HSE06 gives BaBiO₆SbSr (space group R3) a calculated direct band gap of 3.98 eV. a search for surface states (r²SCAN+rVV10) predicts that AgSbSe (space group Pnma) has a calculated Eg(surface, semilocal) of 0.14 eV. r²SCAN+rVV10 gives CrNiTe₂ (space group P2₁/c) a mean atomic volume of 22.2 Å^3/atom. r²SCAN+rVV10 gives CsO₆W₂ (space group Fd-3m) (no spin) a mean atomic volume of 15.2 Å^3/atom. the study of a defect (r²SCAN, against HSE06's band edges) gives Ga-site Ni in AlGa₇P₈ (space group F-43m) a ΔEf of the defect at midgap under optimal growth conditions for its formation of 1.28 eV and a formation energy of the defect on its preferred site (Fermi level at midgap, most favourable chemical potentials) of 1.28 eV. a fit to the RPA's screening (on r²SCAN's bands) predicts that O₆ScY₃ (space group R-3) has an inverse range of the dielectric screening of 1.40 Å⁻¹. r2SCAN predicts that Fe₈Pt (space group I4/mmm) has a crystal density of 9.67 g cm⁻³, an energy relative to the most stable decomposition products of 11 meV per atom, an E_coh per atom of 4.89 eV per atom and a Fermi-level density of states of 0.45 per eV per atom. r²SCAN+rVV10 predicts that B2 TiCo (space group Pm-3m) has a total magnetic moment per atom of 0.45 μB per atom. r²SCAN+rVV10 predicts that CdSc2Se4 (space group Fd-3m) has an E_form of -1.62 eV per atom. r2SCAN predicts that Ge₂Ni₃Rh (space group Pmc2₁) has an E_form of -0.34 eV per atom. PBEsol predicts that Ga₂MgN₄Si (space group I-42m) has a total magnetic moment per atom of 0.00 μB per atom. r2SCAN predicts that Br₆Cs₂O₁₈Pt (space group R-3) has a total magnetic moment per atom of 0.00 μB per atom. r²SCAN+U predicts that Cr₈F₄₈FeMo₇ (space group R-3) has a crystal density of 4.18 g cm⁻³ and an energy relative to the most stable decomposition products of 2 meV per atom. the study of a defect (r²SCAN+rVV10, against HSE06's band edges) predicts that a H interstitial defect in Ga₂N₄Sr₃ (space group Pnna) has a ΔEf of the defect at midgap under optimal growth conditions for its formation of 0.31 eV. r2SCAN predicts that CaMgSi2N4 (space group I-4) has a bulk modulus B of 155 GPa. r2SCAN predicts that monoclinic fergusonite LuNbO₄ has a calculated band-gap energy of 4.09 eV. r²SCAN+rVV10 gives Hg₂InSb₅ (space group Cm) an E_form of 0.14 eV per atom. r2SCAN predicts that COTi₄ (space group I4₁md) has an E_form of -1.38 eV per atom. r²SCAN+rVV10, averaged at 300 K gives SeZn a ⟨mh*⟩ of 0.64 m_e. In experiments on it, the hole mass is 0.6 m_e (density-of-states). HSE06 with spin-orbit coupling gives BiS₂Tl (space group R-3m) a calculated band-gap energy of 0.37 eV. In the lab, BiS2Tl (R-3m) shows a band gap of 0.4 eV. r²SCAN+U gives O₉V₃Zr (space group Cc) a crystal density of 2.92 g cm⁻³ and an energy relative to the most stable decomposition products of 50 meV per atom. r²SCAN+rVV10 predicts that AgPS (space group I-4) has a crystal density of 4.13 g cm⁻³, an energy relative to the most stable decomposition products of 78 meV per atom and an E_coh per atom of 3.37 eV per atom. G0W0 from r²SCAN predicts that KSe₄Tb (space group P4/nbm) (remark: 4f levels left out) has a calculated Eg (G0W0) of 1.76 eV. As measured, it has a band gap of 1.65 eV (UV-vis reflectance). r2SCAN gives the Cu₂Sc₅(107) surface (space group I4/mmm) a work function of 3.68 eV.